Computed values

Formula	Space group	Case	Theory	Remark	Average volume per atom [Å³ per atom]	experiment
hexagonal I2P2SbTa	P-6m2, no. 187	at 1.5 GPa	PBE+D3(BJ)	-	25.5	-
CoRh	P$\bar{3}$m1	-	PBE	-	12.8	-
MgHgSeTe	R3m	-	SevenNet-l3i5+D3(BJ) (machine-learned potential)	-	31.0	-
CdCs$_{2}$S$_{2}$O$_{6}$	R$\bar{3}$m	at 1.5 GPa	PBEsol	-	16.7	-
VCl3	R-3	+1% biaxial strain in the (0001) plane	rVV10	not the ground state	22.7	unstrained VCl3 (R-3): volume = 22.62 Å³/atom (diffraction)
In$_{6}$Te$_{7}$	P2$_{1}$/m	-	MACE-MPA-0 (machine-learned potential)	-	32.6	-
TaSc	P4/mmm	-	PBE	-	20.2	-
SiC	P3m1	-2.4% biaxial strain in the (10-10) plane	GFN1-xTB (tight binding)	-	10.9	unstrained SiC (R3m): volume = 10.35 Å³/atom (diffraction)
Cu2In2Se3S	C2	-0.8% uniaxial strain along [010]	WC	-	23.8	-
TaGa	Cmmm	+1.5% strain applied along the [010] axis	LDA	-	15.9	-
V$_{2}$NiK$_{4}$O$_{6}$	C2/m	-	PBE+U	-	18.8	-
VMgAsO$_{6}$	Cm	-	PET-OMat-S (machine-learned potential)	-	13.2	-
Hf$_{2}$SrBaO$_{6}$	Pmm2	-	PBE	-	14.4	-
SnGeO$_{4}$	I4$_{1}$md	-1.5% biaxial strain parallel to (001)	PET-MAD-S 1.6 (machine-learned potential)	-	10.5	-
Ni$_{3}$IrTi$_{4}$	P4/mmm	-	PBE	-	14.0	-
1T-PtSe2	P-3m1	-1% uniaxial strain along [0001]	PBE+D3(BJ)	-	19.7	unstrained PtSe2 (P-3m1): volume = 20.18 Å³/atom (diffraction)
Cd3Cu5O8	Imm2	-	PBE+D3(BJ)	-	12.7	-
CdZn4S4Te	R3m	+2% biaxial strain in the (0001) plane	PET-OMAD-S (machine-learned potential)	-	22.6	-
ZnCdSe$_{2}$	Pmn2$_{1}$	-	PET-OMAD-S (machine-learned potential)	-	25.1	-
CoPdNi	P3m1	-	PBEsol	-	12.0	-
Ti3Zn	Pmm2	+0.75% biaxial strain in the (001) plane	PBEsol	-	16.0	-
NiPdTe$_{4}$	P2/m	+3% biaxial strain parallel to (001)	vdW-DF-C09	-	24.3	-
L12 In$_{3}$Y	-	-	PBEsol	-	23.8	volume = 24.33 Å³/atom (diffraction)
Ir$_{2}$TiHfSi$_{4}$	Pm	-3% strain applied along the [010] axis	r2SCAN	-	14.6	-
NbTiZrN$_{3}$	P3m1	-	PET-OMat-S (machine-learned potential)	-	10.9	-
gallium monotelluride	P6$_{3}$mc	-	PBE+D3(BJ)	-	29.9	GaTe (C2/m): volume = 29.94 Å³/atom (diffraction)
GeSi$_{5}$N$_{8}$	Pm	-2.4% biaxial strain parallel to (100)	GFN1-xTB (tight binding)	-	11.2	-
Zn$_{8}$S$_{3}$Se$_{3}$Te$_{2}$	P3m1	-	Stillinger-Weber (force field)	-	23.3	-
AlGaNSb	R3m	-	rev-vdW-DF2	-	18.6	-
Nb$_{2}$Zr$_{2}$HfN$_{5}$	R3m	+0.5% strain applied along the [0001] axis	MACE-MPA-0 (machine-learned potential)	-	11.6	-
SiGe$_{5}$N$_{8}$	Pm	-	LDA	-	12.0	-
LaTiNO2	Pmma	at 5 GPa	r2SCAN	-	12.0	-